[r²SCAN] Ba7I2F12 (space group I4/mmm): incompressibility = 30 GPa
[r2SCAN+rVV10] Gd2GeO5 (space group P21/c, monoclinic): incompressibility = 128 GPa
[r²SCAN] YFe2Si2 (space group I4/mmm, tetragonal): shear elastic modulus = 73 GPa, E-modulus = 183 GPa
[HSE06] La7Ti8Sb8AsO48 (space group P1, triclinic): total magnetic moment per atom = 0.00 μ_B/atom
[r²SCAN] Na3Li2NbO4(O2) (space group C2/c): average volume per atom = 12.3 Å^3/atom
[r²SCAN] Mn3Rh4PdAgIn3 (space group I-4m2): calculated bandgap = 0.00 eV
[the study of a defect (r2SCAN, against HSE06's band edges)] Li3Nb2VO6 (space group Cmcm, orthorhombic), H_i: E_form (mid-gap Fermi level, growth conditions favoring the defect) = 2.54 eV
[HSE06] lithium indium oxide (LiInO2) (space group P2, monoclinic): calculated lowest direct bandgap = 3.35 eV, calculated band-gap energy (incl. SOC) = 3.07 eV [experiment: LiInO2 (tetragonal, I41/amd): band gap 4.0 eV (powder, UV-vis diffuse reflectance)]